DFT results

formula; space group; system; functional; remark; result; experiment
CsMnF2; P4/mmm; -; r²SCAN+U; -; average volume per atom 20.5 A^3/atom; -
Co3O4 (cobalt(II,III) oxide); Cmmm; -; DFT-r2SCAN; -; "maximum local magnetic moment 2.34 Bohr magnetons; saturation magnetic polarisation J_s 0.00 T"; Co3O4 (normal spinel, Fd-3m): ordered moment = 3.02 μB (for Co)
BaSO4 (barium sulfate); I4_1/amd; -; DFT-r2SCAN; -; theoretical smallest valence-to-conduction band separation at the same k-point 6.63 eV; -
Cu2ZnSiSe4 (copper zinc silicon selenide); Pmn2_1; -; DFT-HSE06; -; theoretical E_gap 1.68 eV; band gap = 2.2 eV (wurtz-stannite, indirect, E parallel to c, extrapolated to 0 K)
Sc4ZnGa; P-6m2; no spin; DFT-r2SCAN; -; "ρ 4.28 g/cm³; cohesive energy E_c 3.80 eV/atom; DOS at the Fermi level 0.86 per eV per atom"; -
Mn2TaO6; P4_2/mnm; -; DFT-r2SCAN; the magnetic order is undecided; "maximum local magnetic moment 2.81 Bohr magnetons; saturation magnetic polarisation J_s 0.00 T; absolute spin polarisation at the Fermi level 0.0 %; lowest energy among non-FM spin configurations, referenced to FM -2.2 meV per magnetic atom"; -
hollandite-type KIr4O8; I4/m; -; DFT-PBEsol; -; total magnetic moment per atom 0.00 μ_B/atom; -
LiFeO2 (lithium iron(III) oxide); P-4m2; -; DFT-PBE; -; average volume per atom 11.0 A^3/atom; -
MnNiBi; F-43m; -; DFT-r2SCAN; -; total magnetic moment per atom 1.39 μ_B/atom; -
FeF3 (iron(III) fluoride); Fd-3m; -; r²SCAN+U; -; "maximum local magnetic moment 4.10 Bohr magnetons; saturation magnetic polarisation J_s 0.00 T; lowest energy among non-FM spin configurations, referenced to FM -84 meV per magnetic atom"; "ordered moment = 3.32 μB (pyrochlore, for Fe, neutron diffraction); FeF3 (R-3c): saturation magnetisation = 0.004 T (300 K, weak ferromagnetic moment)"
CsNbN2; Fd-3m; -; DFT-r2SCAN; -; "−ΔE_rxn for O2 uptake 6.45 eV per molecule; gravimetric O2 uptake in the first step 18.9 %"; -
TiRhGe; Pnma; -; DFT-r2SCAN; -; total magnetic moment per atom 0.00 μ_B/atom; -
Cs2HgSnPo4; I-42m; -; r²SCAN+rVV10; -; heat of formation -0.58 eV/atom; -
ε-FeO(OH); Pmn21; -; DFT-r2SCAN; -; "modulus of rigidity 85 GPa; Young's modulus 212 GPa"; -
Ba2BeBiN; Cmcm; -; DFT-HSE06; -; theoretical E_gap 0.48 eV; -
Li3DyS3; P-31m; -; DFT-r2SCAN; 4f moments left out; total magnetic moment per atom 0.00 μ_B/atom; -